* KFeO2 (Fd-3m): PBEsol (remark: not the ground state) mean atomic volume 17.8 Å³/atom; vs experimental value: KFeO2 (Pbca): volume = 15.55 Å³/atom (diffraction)